First-principles data

Compound  Symmetry  Case  Functional  Volume [Å³/atom]  experiment
K2GeF2Cl4  I4/mmm  -  SevenNet-l3i5 (machine-learned potential)  24.6  -
Zr-Ag-Zn compound ZrAgZn2  P4/mmm, tetragonal  -  r2SCAN  17.4  -
PbBrI  R-3m  -1% biaxial strain in the (0001) plane  HSE06+D3  40.2  -
Ti-Au-Al compound TiAuAl  P-6m2, hexagonal  -  rev-vdW-DF2  16.6  -
lanthanum sodium oxide LaNaO2  R-3m, rhombohedral  -  SevenNet-l3i5 (machine-learned potential)  20.3  -
tin germanide SnGe  Imm2, orthorhombic  -  rev-vdW-DF2  30.5  -
lonsdaleite germanium  -  +3% uniaxial strain parallel to [1-100]  GFN1-xTB (tight binding)  24.7  unstrained Ge (Fd-3m): volume 22.64 Å³/atom (298 K, diffraction)
pentacopper silicide  P-62m, hexagonal  -2% uniaxial strain parallel to [11-20]  mBEEF  11.4  -
CaAgBi  P63mc  -  HSE06  26.8  -
magnesium molybdenum nitride MgMoN2  P63/mmc, hexagonal  +0.8% uniaxial strain parallel to [11-20]  PET-OMat-S+D3(BJ) (machine-learned potential)  9.6  unstrained MgMoN2 (P63/mmc): volume 9.68 Å³/atom (298 K, diffraction)
Mn-Ni-Ga compound MnNi3Ga2  P-3m1, trigonal  (0001) in-plane biaxial strain of -0.75%  SevenNet-0 (machine-learned potential)  12.1  -
niobium vanadium nitride NbVN  P4/nmm, tetragonal  -  vdW-DF3-opt2  11.6  -